Calculated properties

- zincblende manganese selenide: HSE volume 26 Å³ per atom [expt.: volume = 24.64 Å³/atom (diffraction)]
- FRb3Te (Pm-3m, no. 221): B3PW91 shear modulus (Hill average) 11.56 GPa, Young's modulus (Hill average) 28.52 GPa, elastic constant C11 35.94 GPa, elastic constant C12 8.78 GPa, elastic constant C44 10.38 GPa, Poisson's ratio (Hill average) 0.233